| formula | space group | case | theory | remark | result | lab value |
|---|---|---|---|---|---|---|
| Ti$_4$MgCa$_3$O$_{12}$ | Pm | - | MACE-MPA-0 (machine-learned potential) | - | Debye temperature Θ$_D$ from the average sound velocity 648.6 K | - |
| delta′-NbN | P6$_3$/mmc | point defect Se$_{N}$, 1 in every 18 substituted | rev-vdW-DF2 | - | density of states within about 0.4 eV of the Fermi energy 0.235 states/eV per atom | - |
| NaCl-type ThGe | - | point defect Ga$_{Ge}$, 1 in every 16 substituted | DFT (r2SCAN) | - | substitutional energy 1.25 eV | - |
| PdBaGe(110) slab | P2$_1$3 | d$_{slab}$ = 14.3 Å | hybrid DFT (HSE06) | doubtful: it includes the strain energy of another functional's geometry | surface energy σ 0.78 J/m^2 | - |
| Sc2Rh3Ga | P-3m1 | neutral Sc vacancy (site 1 of 3), 36-atom cell | DFT (PBEsol) | - | density of states within about 0.4 eV of the Fermi energy 0.312 states/eV per atom | - |
| tetragonal GeO$_2$ | - | point defect Mg$_{Ge}$, 1 in every 8 substituted | mBEEF | doubtful: it includes the strain energy of another functional's geometry | substitutional energy 1.71 eV | - |
| InGa2Sb3 | Cmc21 | (010) surface, 11.4 Å film | DFT (r2SCAN) | - | computed minimum vertical band gap 0.757 eV | - |
| α-GaAgO$_2$ | - | point defect Mo$_{Ga}$, 1 in every 7 substituted | DFT (PBEsol) | - | total magnetic moment per cell 2.926 Bohr magnetons | - |
| IrFe$_2$(100) slab | C2/m | d$_{slab}$ = 12.5 Å | BEEF-vdW | - | WF 4.71 eV | - |
| ordered Sn$_{0.375}$Ge$_{0.625}$ | Fmm2 | point defect Sb$_{Ge}$ (site 2 of 3), 1 in every 20 substituted | hybrid DFT (HSE06) | - | substitutional energy 0.41 eV | - |
| Fe$_2$B$_3$ | P6$_3$/mmc | point defect Ni$_{Fe}$, 25% Ni doping | hybrid DFT (HSE06) | - | density of states within about 0.4 eV of the Fermi energy 0.208 states/eV per atom | - |
| ZnBe$_2$Te$_3$ | Cc | point defect Al$_{Zn}$, 1 in every 6 substituted | hybrid DFT (HSE06) | doubtful: it includes the strain energy of another functional's geometry | substitutional energy 1.83 eV | - |
| CrSeBr | Pmmn | 2D form, thickness of 2 layers | TASK | - | largest local spin magnetic moment μ$_{spin}$ 3.485 Bohr magnetons | - |
| InGaAs2 | Pmc21 | (010) surface, 14.4 Å film | DFT (r2SCAN) | - | computed minimum vertical band gap 0.839 eV | bulk Ga0.5In0.5As (alloy, F-43m): band gap 0.75 eV |
| ZnPd$_2$V(110) slab | P4/mmm | d$_{slab}$ = 3.9 Å | DFT (PBEsol) | - | WF 4.63 eV | - |
| AgHfSc(001) slab | Pnma | d$_{slab}$ = 6.0 Å | DFT (PBEsol) | - | WF 3.75 eV | - |
| LaNi2O4 | C2/c | - | PBEsol+DMFT | - | largest paramagnetic-state d-shell local moment at long times 1.454 Bohr magnetons; largest instantaneous d-shell magnetic moment 1.658 Bohr magnetons | - |
| ordered KInAs$_{0.5}$P$_{0.5}$ | P$\bar{1}$ | - | r2SCAN+D3(BJ) | - | atomic volume 29.4 A^3/atom | - |
| ordered Hg$_{0.25}$Zn$_{0.75}$Te | Pmm2 | point defect As$_{Te}$ (next to 2 Hg and 2 Zn), 1 in every 16 substituted | OFR2 | doubtful: it includes the strain energy of another functional's geometry | substitutional energy 0.88 eV | - |
| rhombohedral AlLaO$_3$ | R$\bar{3}$c | - | HISS | - | computed maximum gap around the Fermi energy 6.306 eV; computed energy separation between the highest filled and lowest empty states 6.306 eV | band gap 5.6 eV (single crystal, optical measurement) |
| EuHg3 | - | (0001) film, about 8 Å thick, with Y for the outermost Eu | DFT (r2SCAN) | - | density of states within about 0.2 eV of the Fermi energy 0.897 states/eV per atom; spin polarization near the Fermi level 2.87 %; largest local spin magnetic moment μ$_{spin}$ 7.029 Bohr magnetons | - |
| Mg5NbO6 | C2/m | - | optB86b-vdW | - | density of states within about 0.4 eV of the Fermi energy 0.570 states/eV per atom | - |
| BaCaGe | Pnma | - | r2SCAN+SOC | doubtful: it includes the strain energy of another functional's geometry | ΔH$_f$ -0.72 eV atom⁻¹ | - |
| SnTa$_3$ | Pm$\bar{3}$n | point defect In$_{Ta}$, 1 in every 24 substituted | DFT (PBEsol) | - | density of states within about 0.4 eV of the Fermi energy 0.788 states/eV per atom | - |